{"compound": "KAgO2", "space_group": "No. 12", "method": "PBEsol+D3", "remark": "doubtful: it relaxed to a cell whose proportions differ from the given one's by over 8%", "average volume per atom [A^3/atom]": 15.2}
{"compound": "SrMgZnAl2", "space_group": "No. 44", "method": "TPSS", "average volume per atom [A^3/atom]": 22.5}
{"compound": "MoPdNi4", "space_group": "F-43m", "method": "HSE06", "average volume per atom [A^3/atom]": 11.7}
{"compound": "Ba8P4SO", "space_group": "No. 12", "method": "r²SCAN", "average volume per atom [A^3/atom]": 35.0}
{"compound": "Mg5ZnO6", "space_group": "No. 123", "method": "vdW-DF2", "average volume per atom [A^3/atom]": 10.2}
{"compound": "Cs2MgI4", "space_group": "I4/mmm", "method": "PET-MAD-S 1.6 (machine-learned potential)", "average volume per atom [A^3/atom]": 46.7}
{"compound": "SnGe2SiO8", "space_group": "No. 81", "method": "PBEsol", "average volume per atom [A^3/atom]": 16.9}
{"compound": "InBSb2", "space_group": "No. 115", "method": "TM", "average volume per atom [A^3/atom]": 25.1}
{"compound": "Cs3K3TeS2Se3", "space_group": "R3", "method": "r²SCAN", "average volume per atom [A^3/atom]": 40.5}
{"compound": "tetragonal silver indium sulfide", "method": "PBEsol", "average volume per atom [A^3/atom]": 23.8, "expt.": "volume 24.16 Å³/atom (diffraction)"}
{"compound": "K2AgIrCl6", "space_group": "P-3m1", "system": "+0.5% uniaxial strain along [1-100]", "method": "HSE06", "average volume per atom [A^3/atom]": 29.1}
{"compound": "indium", "space_group": "No. 139", "system": "biaxially strained by +1.5% in the (100) plane", "method": "PET-OMat-S (machine-learned potential)", "average volume per atom [A^3/atom]": 28.0, "expt.": "unstrained In (I4/mmm): volume 26.14 Å³/atom (diffraction)"}
{"compound": "BaGeAs2O8", "space_group": "No. 12", "system": "biaxially strained by -1% in the (001) plane", "method": "r²SCAN", "average volume per atom [A^3/atom]": 13.8}
{"compound": "chalcopyrite AgInSe2", "space_group": "I-42d", "system": "-1.5% uniaxial strain along [110]", "method": "r²SCAN+D4", "average volume per atom [A^3/atom]": 27.6, "expt.": "unstrained AgInSe2 (I-42d): volume 27.27 Å³/atom (diffraction)"}
{"compound": "SrNiAuZn2", "space_group": "No. 63", "method": "r²SCAN", "average volume per atom [A^3/atom]": 19.3}
{"compound": "PbAt2", "space_group": "P63mc", "system": "+1.2% uniaxial strain along [11-20]", "method": "rVV10", "average volume per atom [A^3/atom]": 45.3}
{"compound": "InAl5As3Sb3", "space_group": "P3m1", "system": "-1.5% biaxial strain in the (11-20) plane", "method": "PBEsol", "average volume per atom [A^3/atom]": 26.3}
{"compound": "Mg2Pd3Sb", "space_group": "No. 164", "system": "biaxially strained by +2.4% in the (0001) plane", "method": "PET-MAD-S 1.6 (machine-learned potential)", "average volume per atom [A^3/atom]": 17.2}
{"compound": "ZrPt5As", "space_group": "P4/mmm", "method": "PET-OMat-S (machine-learned potential)", "average volume per atom [A^3/atom]": 16.9}
{"compound": "Zn5S3SeTe", "space_group": "No. 160", "method": "PBEsol", "average volume per atom [A^3/atom]": 21.5}
{"compound": "MnGa2S2O2", "space_group": "No. 5", "method": "PBEsol", "remark": "not the ground state", "average volume per atom [A^3/atom]": 16.7}
{"compound": "Ca3PBr3", "space_group": "No. 221", "method": "PBEsol", "average volume per atom [A^3/atom]": 27.9}
{"compound": "B8 magnesium telluride", "system": "biaxially strained by +3% in the (11-20) plane", "method": "LDA", "average volume per atom [A^3/atom]": 26.6, "expt.": "unstrained MgTe (P63mc): volume 33.00 Å³/atom (diffraction)"}
{"compound": "MgLuYAl", "space_group": "No. 216", "method": "MS1", "average volume per atom [A^3/atom]": 23.8}
{"compound": "Ti2Sn", "space_group": "P63/mmc", "system": "-3% biaxial strain in the (0001) plane", "method": "r²SCAN+SOC", "average volume per atom [A^3/atom]": 17.3, "expt.": "unstrained Ti2Sn (P63/mmc): volume 17.81 Å³/atom (diffraction)"}
{"compound": "Ba2SrCaS4", "space_group": "No. 10", "system": "under uniaxial strain of +0.75% in the [100] direction", "method": "PET-OMAD-S (machine-learned potential)", "average volume per atom [A^3/atom]": 28.1}
{"compound": "VCrC", "space_group": "No. 156", "method": "MACE-MPA-0 (machine-learned potential)", "average volume per atom [A^3/atom]": 10.3}
{"compound": "SrCuAs", "space_group": "P63/mmc", "method": "PBEsol", "average volume per atom [A^3/atom]": 21.6}
{"compound": "Hf2NbBi", "space_group": "No. 123", "method": "r²SCAN", "average volume per atom [A^3/atom]": 21.5}
{"compound": "HgZnTe2", "space_group": "No. 115", "system": "biaxially strained by -1.5% in the (001) plane", "method": "PET-OMat-S (machine-learned potential)", "average volume per atom [A^3/atom]": 32.7}
{"compound": "AlB2-type chromium diboride", "system": "biaxially strained by +0.75% in the (11-20) plane", "method": "HSE06", "average volume per atom [A^3/atom]": 8.1, "expt.": "unstrained CrB2 (P6/mmm): volume 7.82 Å³/atom (diffraction)"}
{"compound": "Pt2SSe3", "space_group": "No. 8", "method": "rVV10", "average volume per atom [A^3/atom]": 21.2}